Calculated properties

compound & space group & functional & remark & polycrystalline shear modulus in the Voigt-Reuss-Hill approximation [GPa] & Young's modulus (Voigt–Reuss–Hill average) [GPa] & C11 [GPa] & C12 [GPa] & C13 [GPa] & C33 [GPa] & observed \\
\hline
α-cristobalite silica & P4_12_12, No. 92 & r2SCAN & - & 42.48 & 64.86 & 57.64 & 4.62 & -9.00 & 46.72 & shear modulus 39.1 GPa (single crystal, Brillouin scattering), Young's modulus 65 GPa (low cristobalite, 296 K), C11 59.4 GPa (Brillouin scattering), C12 3.8 GPa (single crystal, Brillouin scattering), C13 -4.4 GPa (Brillouin scattering), C33 42.4 GPa (Brillouin scattering) \\
rhombohedral Al5PtNi & R3m, No. 160 & EAM (force field) & doubtful: it relaxed to a cell whose proportions differ from the given one's by over 8% & 36.50 & 96.65 & 177.3 & 87.96 & 62.75 & 96.35 & - \\